## Fm-3m CdF2(111)/P63/m Si3N4(0001) interface
r2SCAN+rVV10 results
work of separation: 2.53 J/m2
smallest cross-interface atomic separation: 1.64 Å
interfacial dipole: -0.906 eV

## Fm-3m Li2Se(111)/I4/mcm KInTe2(100) interface
r2SCAN+rVV10 results
work of separation: 0.227 J/m2
smallest cross-interface atomic separation: 2.82 Å
interfacial dipole: -0.107 eV

## P-3m1 ZrTe2(0001)/P42/mnm SnO2(110) interface
r2SCAN+rVV10 results
remark: this method failed a lab check: work of separation
work of separation: 0.407 J/m2

## Fm-3m SrCl2(111) on a Fd-3m Si(111) substrate
r2SCAN+rVV10 with HSE06 band edges results
band offset VBM(film) − VBM(substrate): -3.64 eV
band offset CBM(film) − CBM(substrate): 1.89 eV

## Cu/GaAs(110) interface
r²SCAN results
interface energy: 1.10 J/m2

## Fm-3m Ag(100)/P42/mnm ZnF2(110) interface
r2SCAN+rVV10 results
remark: this method failed a lab check: work of separation
work of separation: 0.633 J/m2

## Fm-3m CdF2(111) on P42/mnm ZnF2(100), fit 2
r2SCAN+rVV10 with HSE06 band edges results
band offset VBM(film) − VBM(substrate): -0.499 eV
band offset CBM(film) − CBM(substrate): -1.43 eV

## P63/mmc V2AlC(0001)/P63/m Si3N4(0001) interface
r2SCAN+rVV10 results
smallest cross-interface atomic separation: 2.08 Å
interfacial dipole: 0.273 eV

## MoTeS/WTe2 van der Waals heterostructure
r2SCAN+rVV10 with HSE06 band edges results
remark: unreliable, as it has next to no gap; this method failed a lab check: barrier for holes
band offset VBM(bottom layer) − VBM(top layer): 1.36 eV

## Ia-3 Lu2O3(100)/P41212 SiO2(001) interface
r2SCAN+rVV10 results
smallest cross-interface atomic separation: 1.61 Å

## trigonal Ti5Sc2B8C3 (No. 164)
r2SCAN+rVV10 results
calculated VBM–CBM gap: 0.00 eV

## cubic W4Tl3O12 (No. 229)
r²SCAN results
bulk modulus B: 230 GPa

## P-3m1 MgO2H2(0001) on 4H SiC(0001)B, fit 2
r2SCAN+rVV10 results
work of separation: 1.18 J/m2
smallest cross-interface atomic separation: 1.76 Å
interfacial dipole: -4.47 eV

## Ni2Si/SiGe(100) interface
r²SCAN results
interface energy: 1.24 J/m2

## Fd-3m NdPt2(100) on Pm-3m ScAl3(100)
r2SCAN+rVV10 results
work of separation: 3.32 J/m2
smallest cross-interface atomic separation: 2.42 Å
junction contact potential: -0.112 eV

## Im-3m W(110) on I-4 Ni3P(110)
r2SCAN+rVV10 results
work of separation: 4.16 J/m2
smallest cross-interface atomic separation: 2.39 Å
junction contact potential: 0.195 eV

## Zr(0001)/CaF2(110) (fluorite structure) interface
r2SCAN+rVV10 with HSE06 band edges results
electron Schottky barrier: 2.85 eV

## Im-3m Ta(110)/Pnma Pd3B(001) interface
r2SCAN+rVV10 results
work of separation: 4.38 J/m2
smallest cross-interface atomic separation: 2.27 Å
junction contact potential: -0.0225 eV

## Fm-3m Pt(111)/Fm-3m NaBr(100) interface, fit 2
r2SCAN+rVV10 results
remark: this method failed a lab check: work of separation
work of separation: 0.628 J/m2

## orthorhombic Ta6C2N (No. 60)
r²SCAN results
theoretical density: 15.26 g cm⁻³
decomposition energy (negative if stable): 21 meV per atom
atomization energy per atom: 8.32 eV atom⁻¹
electronic density of states at the Fermi level N(EF): 0.28 per eV per atom

## R-3c Al2O3(0001) on R-3m LiCoO2(0001)
r2SCAN+rVV10 with HSE06 band edges results
band offset VBM(film) − VBM(substrate): -0.256 eV
band offset CBM(film) − CBM(substrate): 3.69 eV

## Mo(110)/1L ZrS3 contact
r2SCAN+rVV10 with HSE06 band edges results
remark: the sheet didn't stay whole; this method failed a lab check: a barrier's change between two contacts, against spectra
electron Schottky barrier: -0.0150 eV
hole Schottky barrier: 2.04 eV

## tetragonal AlGaIr2 (No. 123)
GGA-PBEsol results
theoretical density: 14.73 g cm⁻³
decomposition energy (negative if stable): 7 meV per atom
electronic density of states at the Fermi level N(EF): 0.27 per eV per atom

## Fm-3m TiN(100)/Fd-3m Ge(100) interface
r2SCAN+rVV10 results
smallest cross-interface atomic separation: 2.65 Å
interfacial dipole: -1.88 eV

## In/ZnS(001) interface
r2SCAN with HSE06 band edges results
remark: this method failed a lab check: a barrier's change between two contacts on one III–V crystal; this method failed a lab check: a barrier's change between two nitrides or other such compounds on Si or Ge
electron Schottky barrier: 1.39 eV
hole Schottky barrier: 1.96 eV
experiment: In on ZnS: Schottky barrier for electrons = 1.5 eV (298 K, vacuum-cleaved surface, photoresponse)

## Fm-3m CaO(100)/P42/mnm TiO2(100) interface
r2SCAN+rVV10 results
work of separation: 0.387 J/m2
smallest cross-interface atomic separation: 2.56 Å
interfacial dipole: -1.04 eV

## F-43m InSb(110)/Fd-3m Ge(110) interface
r2SCAN+rVV10 results
work of separation: 1.16 J/m2
smallest cross-interface atomic separation: 2.59 Å
interfacial dipole: -0.438 eV

## rutile tin dioxide
r²SCAN results
cell volume per atom: 12.1 Å³/atom
experiment: volume = 11.92 Å³/atom (diffraction)

## Fm-3m Mg2Si(111)/Fd-3m Si(111) interface
r2SCAN+rVV10 results
smallest cross-interface atomic separation: 2.52 Å

## F-43m BN(100)/P4/nmm SrHCl(001) interface
r2SCAN+rVV10 results
work of separation: 0.269 J/m2
smallest cross-interface atomic separation: 2.50 Å
interfacial dipole: 0.250 eV

## P6/mmm ThIr5(0001)/F-43m AlSb(111)B interface
r2SCAN+rVV10 results
smallest cross-interface atomic separation: 2.50 Å
interfacial dipole: 0.305 eV

## Fm-3m Li2O(111)/P63mc GaN(0001)A interface
r2SCAN+rVV10 results
work of separation: 2.33 J/m2
smallest cross-interface atomic separation: 1.86 Å
interfacial dipole: -2.04 eV